DFT results

Calculations on HgCrV3O10 (#12) with PBE+U yield a lattice parameter along the a axis of 22.97 angstrom, a b lattice parameter of 3.699 angstrom, a cell parameter along the c axis of 9.815 angstrom and an angle between the a and c axes of the conventional cell of 92.90 degrees. With GGA-PBE, we obtain for spinel ZnIn2O4 (#227) a minimum optical phonon frequency ω_min at the Γ point (imaginary modes negative) of 76.01 cm^-1. Calculations on Au (#229) with r²SCAN+rVV10 yield a V/N of 17.4 A^3/atom. As measured, Au (Fm-3m) has a volume of 16.88 Å³/atom (293 K, diffraction). Calculations on Li3LaPAs (#156) with DFT-LDA yield a conduction-band effective mass of 0.29 m0. Calculations on HfSn3O8 (#10) ((001) in-plane biaxial strain of -1.2%) with GGA-PBEsol yield a V/N of 12.2 A^3/atom. With PW91, we obtain for ordered SnSe1.5Te0.5 (#156) a calculated electronic band gap of 0.00 eV. Calculations on Ti3MoSe8 (P-6m2) with rVV10 yield a calculated electronic band gap of 0.00 eV. Calculations on K2TiF6 (#164) (under +3% shear between [11-20] and [1-100]) with GGA-PBEsol yield a calculated electronic band gap of 5.00 eV. Calculations on InGa2AlSb4 (P1) (P1 order with 67% unlike pairs) with r2SCAN meta-GGA yield a V/N of 30.6 A^3/atom. Calculations on TaNbCN (#25) (-1% axial strain in the [010] direction) with GGA-PBEsol yield a density of states within about 0.2 eV of the Fermi energy of 0.519 states/eV per atom. With r²SCAN+SOC, we obtain for Ba10InAl10Bi (#25) ((001) in-plane biaxial strain of +1.6%) a density of states within about 0.4 eV of the Fermi energy of 0.455 states/eV per atom. With GGA-PBE, we obtain for CdPbS2 (P4/mmm) (at 2 GPa) a lattice parameter along the a axis of 4.042 angstrom, a cell parameter along the c axis of 5.703 angstrom, a calculated density of 6.839 g/cm3, an average distance from each atom to its closest neighbor of 2.852 angstrom, a distance from sulfur to the closest atom in its first coordination shell of 2.852 angstrom and a largest S–ligand distance in the first coordination shell of 2.858 angstrom. With r2SCAN meta-GGA, we obtain for Ge2ZrSiO6 (Pmm2) (remark: doubtful: it includes the strain energy of another functional's geometry) a ΔH_f of -2.15 eV/atom. With DFT-LDA, we obtain for Hf3ZrO8 (P-42m) (-2% uniaxial strain along [001]) a calculated smallest direct gap of 4.152 eV. Calculations on graphite (C) (#194) ((0001) in-plane biaxial strain of +1%) with GFN1-xTB (tight binding) yield a V/N of 8.7 A^3/atom. Measurements on unstrained C (P63/mmc) find a volume of 8.82 Å³/atom (diffraction). With HSE06@PBE, we obtain for InGaAl4As6 (#21) ((001) in-plane biaxial strain of +2.4%) a calculated electronic band gap of 1.61 eV. Calculations on PtMn3 (#221) with GGA-PBE yield a calculated density of 12.38 g/cm3, an average distance from each atom to its closest neighbor of 2.575 angstrom, a lattice parameter along the a axis of 3.641 angstrom and an average Mn-site bond length (12 nearest neighbors) of 2.575 angstrom. When PtMn3 (Pm-3m) is measured, a = 3.834 Å (γ', ordered Cu3Au type). With GW (G0W0@LDA), we obtain for h-BN (#194) a calculated electronic band gap of 4.96 eV. Experiment gives BN (P63/mmc) a band gap of 6.4 eV (hexagonal, approximate). With revPBE, we obtain for Mn3InC (#221) (without spin polarization) (remark: doubtful: it includes the strain energy of another functional's geometry) an energy difference ΔE with respect to the ferromagnetically initialised state of 230.8 meV per Mn atom. With GGA-PBE, we obtain for cubic K2SnCl6 ((001) in-plane biaxial strain of +0.75%) a calculated density of 2.519 g/cm3, an average distance from each atom to its closest neighbor of 2.723 angstrom, a distance from chlorine to the closest atom in its first coordination shell of 2.463 angstrom, a largest Cl–ligand distance in the first coordination shell of 2.470 angstrom and a perpendicular strain ε_⊥ along the (001) normal of -0.772 %. In experiments on unstrained K2SnCl6 (cubic, Fm-3m), the density is 2.71 g/cm³. Calculations on CaZnW2O8 (#3) with PET-OMAD-S (machine-learned potential) yield an arithmetic mean of the Voigt and Reuss shear moduli of 29.10 GPa, a Hill-averaged Young's modulus of 80.46 GPa, a ν_H of 0.383, an aggregate compressional wave velocity V_P of 4.689 km s⁻¹, a transverse elastic wave velocity in the polycrystal of 2.044 km s⁻¹ and a Debye temperature from elastic constants of 300.6 K. With rev-vdW-DF2, we obtain for CoCuO4 (#38) a ΔH_f of -0.58 eV/atom. Calculations on Zr4Al3C6 (P63/mmc) (+1% uniaxial strain along [11-20]) with r2SCAN meta-GGA yield an average lateral strain of -0.203 %. Calculations on PbSrRu2O6 (#225) with MACE-MPA-0 (machine-learned potential) yield a bulk elastic modulus of 165 GPa. With GGA-PBEsol, we obtain for PtPdSi2 (#31) a V/N of 14.8 A^3/atom. With GGA-PBE, we obtain for LaFe2GeSi (#129) a ΔH_f of -0.41 eV/atom. With MACE-MPA-0 (machine-learned potential), we obtain for WSeO6 (#225) a bulk elastic modulus of 176 GPa. Calculations on CaHgP (#189) with GGA-PBEsol yield a V/N of 21.9 A^3/atom. With DFT-LDA, we obtain for ordered Ga0.5In0.5As0.5Sb0.5 (#160) (remark: without LO-TO splitting) a highest phonon wavenumber at q = 0 (without LO–TO splitting) of 247 cm^-1. Calculations on an atomically thin sheet of VHfS2Se2 with WC (remark: doubtful) yield a vacuum work function of 5.41 eV. With GGA-PBE, we obtain for Hf2P3I3 (Pm) (+0.8% biaxial strain in the (001) plane) a density of states within about 0.2 eV of the Fermi energy of 0.187 states/eV per atom. With GGA-PBEsol, we obtain for Ni3Ag3GaBi (#25) a V/N of 16.0 A^3/atom.